[r²SCAN+U] Al2V3Mo7O18 in P1, no. 1: maximum on-site magnetic moment = 1.65 μB, magnetization = 0.11 T, energy of the lowest non-ferromagnetic order relative to the ferromagnetic state = -207 meV per magnetic atom
[PBE] Ni3Cu in I4/mmm, no. 139: maximum on-site magnetic moment = 0.59 μB, magnetization = 0.42 T, Fermi-level spin polarization magnitude = 68 %, energy of the lowest non-ferromagnetic order relative to the ferromagnetic state = 31 meV per magnetic atom
[r²SCAN+U+rVV10] rutile MoO2 in P42/mnm, no. 136: maximum on-site magnetic moment = 1.23 μB, magnetization = 0.68 T, Fermi-level spin polarization magnitude = 100 %, energy of the lowest non-ferromagnetic order relative to the ferromagnetic state = 88 meV per magnetic atom
[r2SCAN] CuSe2O5 in C2/c, no. 15: maximum on-site magnetic moment = 0.66 μB, magnetization = 0.00 T, energy of the lowest non-ferromagnetic order relative to the ferromagnetic state = -41 meV per magnetic atom; vs lab value: ordered moment 0.52 μB (monoclinic, single crystal, for Cu, 6 K, single-crystal neutron diffraction)
[r²SCAN+rVV10] Cs2NiFeO4 in I-4, no. 82: maximum on-site magnetic moment = 3.33 μB, magnetization = 0.17 T, energy of the lowest non-ferromagnetic order relative to the ferromagnetic state = -513 meV per magnetic atom
[r2SCAN] Na2CuF6 in P42/mnm: maximum on-site magnetic moment = 0.55 μB, magnetization = 0.00 T, energy of the lowest non-ferromagnetic order relative to the ferromagnetic state = 0.0 meV per magnetic atom
[HSE06] Cr2O5 in C2/m, no. 12: maximum on-site magnetic moment = 0.75 μB, magnetization = 0.00 T
[r²SCAN+U] FeRuO4 in Cmmm, no. 65: maximum on-site magnetic moment = 3.87 μB, magnetization = 0.39 T, Fermi-level spin polarization magnitude = 9 %
[r2SCAN] Ti3Mn3GeAs2 in P-62m, no. 189: maximum on-site magnetic moment = 3.30 μB, magnetization = 0.67 T, Fermi-level spin polarization magnitude = 23 %, energy of the lowest non-ferromagnetic order relative to the ferromagnetic state = 45 meV per magnetic atom
[r²SCAN+rVV10] NaBa2GdTe4 in I4/mmm, no. 139: maximum on-site magnetic moment = 7.03 μB, magnetization = 0.00 T, energy of the lowest non-ferromagnetic order relative to the ferromagnetic state = -5 meV per magnetic atom
[r²SCAN+rVV10] Cs2PtO2 in I4/mmm: maximum on-site magnetic moment = 0.69 μB, magnetization = 0.00 T, energy of the lowest non-ferromagnetic order relative to the ferromagnetic state = -3 meV per magnetic atom
[r²SCAN+rVV10] V2OI2 in I4/mmm, no. 139: maximum on-site magnetic moment = 1.95 μB, magnetization = 0.00 T, energy of the lowest non-ferromagnetic order relative to the ferromagnetic state = -347.5 meV per magnetic atom
[r²SCAN+rVV10] Sr2CoSnO6 in R-3, no. 148: maximum on-site magnetic moment = 0.86 μB, magnetization = 0.00 T, energy of the lowest non-ferromagnetic order relative to the ferromagnetic state = -4.4 meV per magnetic atom
[r2SCAN] Cu3Nb2O8 in P-1, no. 2: maximum on-site magnetic moment = 0.66 μB, magnetization = 0.00 T, energy of the lowest non-ferromagnetic order relative to the ferromagnetic state = -11 meV per magnetic atom; vs lab value: ordered moment 0.89 μB (triclinic, polar helicoidal magnetic phase, powder, for Cu, 1.6 K)
[r2SCAN] Fe3Ir3Ga2 in P-4m2, no. 115: maximum on-site magnetic moment = 3.18 μB, magnetization = 1.07 T, Fermi-level spin polarization magnitude = 50 %, energy of the lowest non-ferromagnetic order relative to the ferromagnetic state = 82 meV per magnetic atom
[r²SCAN+U] ScCrF6 in Imma, no. 74: maximum on-site magnetic moment = 2.40 μB, magnetization = 0.00 T, energy of the lowest non-ferromagnetic order relative to the ferromagnetic state = -3 meV per magnetic atom
[r2SCAN] KCuF5 in P21, no. 4: maximum on-site magnetic moment = 0.48 μB, magnetization = 0.00 T, energy of the lowest non-ferromagnetic order relative to the ferromagnetic state = -2 meV per magnetic atom
[r²SCAN+rVV10] AgCrPS5 in C2/m, no. 12: maximum on-site magnetic moment = 2.42 μB, magnetization = 0.14 T, Fermi-level spin polarization magnitude = 100 %, energy of the lowest non-ferromagnetic order relative to the ferromagnetic state = 9 meV per magnetic atom
[r²SCAN+U] La2NiFeO6 in P21/c, no. 14: maximum on-site magnetic moment = 3.73 μB, magnetization = 0.59 T, Fermi-level spin polarization magnitude = 100 %, energy of the lowest non-ferromagnetic order relative to the ferromagnetic state = 13 meV per magnetic atom
[r2SCAN] CoS in F-43m, no. 216: maximum on-site magnetic moment = 2.15 μB, magnetization = 0.00 T, energy of the lowest non-ferromagnetic order relative to the ferromagnetic state = -206.7 meV per magnetic atom
[r²SCAN+rVV10] TiFeP in Pnma, no. 62: maximum on-site magnetic moment = 0.99 μB, magnetization = 0.00 T, Fermi-level spin polarization magnitude = 0.0 %, energy of the lowest non-ferromagnetic order relative to the ferromagnetic state = -13 meV per magnetic atom
[PBE] KCrMoF7 in P21/m, no. 11: maximum on-site magnetic moment = 2.28 μB, magnetization = 0.00 T
[r2SCAN] EuNi2 in Fd-3m, no. 227: maximum on-site magnetic moment = 6.81 μB, magnetization = 1.67 T, Fermi-level spin polarization magnitude = 45 %, energy of the lowest non-ferromagnetic order relative to the ferromagnetic state = 67 meV per magnetic atom
[r²SCAN+U] Mn2GeO6 in P42/mnm, no. 136: maximum on-site magnetic moment = 2.54 μB, magnetization = 0.00 T, energy of the lowest non-ferromagnetic order relative to the ferromagnetic state = -18 meV per magnetic atom